Crystal, Space group, Case, Method, Remark, Result, expt.
tetragonal NaYSn₂O₆, "P4/mmm, No. 123", -, r²SCAN+rVV10, -, formation energy -2.36 eV/atom, -
alpha-oxygen (O), -, at 3 GPa, HSE06+D3, -, electron effective mass 1.58 m_e, -
orthorhombic AgHgSI, "Pmma, No. 51", +2.4% biaxial strain in the (001) plane, PET-OMat-S (machine-learned potential), -, volume 31.4 Å³/atom, unstrained AgHgSI (Pmma): volume = 29.06 Å³/atom (diffraction)
trigonal Ti₅Mo, "P3̄m1, No. 164", on the lattice of V5Mo, DFT (LDA), -, calculated band gap 0.00 eV, -
tetragonal La₂Ni₄ZnGa₃, "P4̄m2, No. 115", +1.2% uniaxial strain along [110], SCAN+rVV10, -, density of states within about 0.2 eV of the Fermi level 0.778 states/eV per atom, -
monoclinic B₆As₅Sb, "Pm, No. 6", -, DFT-PBEsol, -, formation energy 0.07 eV/atom, -
YGa, Cmcm, -2% uniaxial strain along [100], DFT (LDA), -, density of states within about 0.2 eV of the Fermi level 0.891 states/eV per atom; mean Fermi velocity 2.933 10⁵ m/s, -
monoclinic LiNb₁₃O₃₃, "C2/m, No. 12", +2.25% shear strain between [100] and [010], DFT-HSE06, "doubtful: the cells may differ in a second way, such as a distortion that only some of them made, so their differences needn't come from the stated change", calculated band gap 3.34 eV, -
monoclinic Ti₃V₂N₄, "C2/m, No. 12", at 4 GPa, SOGGA, -, volume 9.6 Å³/atom, -
monoclinic YVOSe₂, "C2/m, No. 12", spins alternating (001) planes, DFT-r2SCAN, doubtful: it includes the strain energy of another functional's geometry, energy relative to the ferromagnetic start 83.96 meV per V atom, -
trigonal CoAu₂SnIn, "P3m1, No. 156", spins alternating (10-11) planes, DFT-PBEsol, -, density of states within about 0.4 eV of the Fermi level 0.755 states/eV per atom; largest spin moment on one atom 0.461 μB; energy relative to the ferromagnetic start 6.08 meV per Co atom, -
trigonal Ta₃NbW₂C₃, "P3m1, No. 156", -, DFT-HSE06, -, formation energy -0.53 eV/atom, -
tetragonal Ti₄Mn₂Ir₄NiPtAl₄, "I4̄2m, No. 121", -, DFT-PBEsol, -, formation energy -0.84 eV/atom, -
hcp niobium, "P6₃/mmc, No. 194", -, GW (G0W0@PBEsol), -, calculated band gap 0.00 eV, "Nb (phase not stated): band gap = 0 eV (a metal, no gap)"
rhombohedral C₄Cl₃CoO₄Si, "R3, No. 146", "+1.5% uniaxial strain along [11-20], other dimensions held", HSE06+D3, -, "calculated smallest direct gap 5.443 eV; energy relative to the unstrained cell -0.070 meV/atom; uniaxial stress, positive in tension 0.173 GPa", -
ScMnFe2C, P4/mmm, -, HSE03, -, density of states within about 0.2 eV of the Fermi level 0.369 states/eV per atom; spin polarisation near the Fermi level -8.25 %; largest spin moment on one atom 3.084 μB, -
cubic Ca₂WInO₆, "Fm3̄m, No. 225", -, TM, -, volume 13.2 Å³/atom, -
trigonal Ti₃Re₈Al, "P3m1, No. 156", +1.5% biaxial strain in the (0001) plane, PET-OMat-S (machine-learned potential), -, "energy relative to the unstrained cell 7.723 meV/atom; mean in-plane stress, positive in tension 4.959 GPa", -
monoclinic Cr₄CP₃, "C2, No. 5", at 12 GPa, MS-B86bl, -, density of states within about 0.4 eV of the Fermi level 0.555 states/eV per atom, -
orthorhombic scandium oxychloride, "Pmmn, No. 59", -, vdW-DF-cx, -, electron effective mass 1.76 m_e, -
cubic ScAlBr₆, "Fm3̄m, No. 225", on the lattice of ScGaBr6, PBEsol+SOC, -, calculated smallest direct gap 1.401 eV, -
orthorhombic CsCoS₂, "Immm, No. 71", -0.75% biaxial strain in the (100) plane, PET-OMat-S (machine-learned potential), doubtful: it relaxed to a cell whose proportions differ from the given one's by over 8%, volume 28.4 Å³/atom, -
orthorhombic Ba₂CuO₃, "Immm, No. 71", +1.2% biaxial strain in the (001) plane, SCAN, -, "density of states within about 0.2 eV of the Fermi level 0.114 states/eV per atom; energy relative to the unstrained cell 1.806 meV/atom; mean in-plane stress, positive in tension 1.812 GPa", -
NaP3O8, C2/m, -, DFT-r2SCAN, -, onset of strong absorption (10 per μm) 7.432 eV; reflectance at 589 nm 5.895 %; refractive index at 589 nm 1.641; extinction coefficient at 589 nm 0.000; refractive index at 193 nm 1.859; extinction coefficient at 193 nm 0.051, -